{"compound": "B₂NP", "space_group": "P4̄m2", "system": "(001) in-plane biaxial strain of -1.5%", "method": "DFT-PBEsol", "hole effective mass (harmonic mean over directions) [m_0]": 0.281, "Hill-averaged shear modulus GH [GPa]": 221.2, "polycrystalline Young's modulus (Hill) [GPa]": 515.7, "elastic stiffness constant C11 [GPa]": 568.8, "elastic stiffness constant C12 [GPa]": 58.93}
{"compound": "WC-type MoP", "system": "uniaxially strained by -0.75% along [11̄00]", "method": "DFT-PBEsol", "electrical resistivity at 300 K [μΩ-cm]": 10.1}
{"compound": "Ti₂RuCu", "space_group": "P4mm", "method": "DFT-PBEsol", "DOS near EF (about ±0.2 eV) [states/eV per atom]": 0.923, "average Fermi velocity [10⁵ m/s]": 2.746, "Hill-averaged shear modulus GH [GPa]": 71.49, "polycrystalline Young's modulus (Hill) [GPa]": 188.1, "elastic stiffness constant C11 [GPa]": 236.7, "elastic stiffness constant C12 [GPa]": 135.0}
{"compound": "anti-NiAs-type NbN", "system": "(0001) in-plane biaxial strain of +1.2%", "expt.": "NbN (Fm-3m): plasma energy 8.89 eV (film, Drude-Lorentz fit to a published dielectric function), plasma energy 9.15 eV (film, Drude-Lorentz fit to a published dielectric function)", "method": "DFT-PBEsol", "DOS near EF (about ±0.2 eV) [states/eV per atom]": 0.218, "average Fermi velocity [10⁵ m/s]": 4.815, "orientationally averaged unscreened plasma frequency [eV]": 3.624, "in-plane Drude plasma frequency [eV]": 3.375, "ħω_p,c [eV]": 4.076, "orientation-averaged ρλ product [10⁻¹⁶ Ω m²]": 19.32}